Calculations on Ag (Cmcm) with GFN1-xTB (tight binding) yield a cell volume per atom of 19.7 Å³ per atom. As measured, Ag (Fm-3m) has a volume of 16.87 Å³/atom (diffraction).
With PBEsol, we obtain for orthorhombic ordered Zr0.75Hf0.25O2 (Amm2) a cell volume per atom of 11.0 Å³ per atom.
Calculations on hcp iridium with MACE-MPA-0 (machine-learned potential) yield a cell volume per atom of 14.4 Å³ per atom. In the lab, Ir (Fm-3m) shows a volume of 14.15 Å³/atom (diffraction).
Calculations on ZrHfO4 (P21/m) (at 6 GPa) with MACE-MPA-0 (machine-learned potential) yield a cell volume per atom of 11.2 Å³ per atom.
With PET-OMAD-S (machine-learned potential), we obtain for orthorhombic InGa2AlSb4 (Pmm2) (-0.5% uniaxial strain along [100]) a cell volume per atom of 30.0 Å³ per atom.
With r2SCAN, we obtain for cubic elemental iron (Fm-3m) (remark: doubtful) a cell volume per atom of 9.9 Å³ per atom. Measurements on Fe (Fm-3m) find a volume of 11.58 Å³/atom (diffraction).
With r2SCAN+D3(BJ), we obtain for tetragonal BaTiO3 (P4mm) (+1.6% biaxial strain in the (100) plane) a cell volume per atom of 13.1 Å³ per atom. As measured, unstrained BaTiO3 (P4mm) has a volume of 12.86 Å³/atom (diffraction).
Calculations on rhombohedral Sc3GaO6 (R3) (at 12 GPa) with PET-OMat-S (machine-learned potential) yield a cell volume per atom of 10.8 Å³ per atom.
Calculations on tetragonal Nb2WCrN2 (P4mm) with r2SCAN yield a cell volume per atom of 11.8 Å³ per atom.
With rSCAN, we obtain for wurtzite AlN (P63mc) (-1.5% biaxial strain in the (11-20) plane) a cell volume per atom of 10.1 Å³ per atom. In experiments on unstrained AlN (P63mc), the volume is 10.43 Å³/atom (diffraction).
With PBEsol, we obtain for rhombohedral InGaPSb (R3m) a cell volume per atom of 27.1 Å³ per atom.
Calculations on tetragonal Ba3Mg2Bi3 (P-4m2) (at 1.5 GPa) with PBE yield a cell volume per atom of 37.5 Å³ per atom.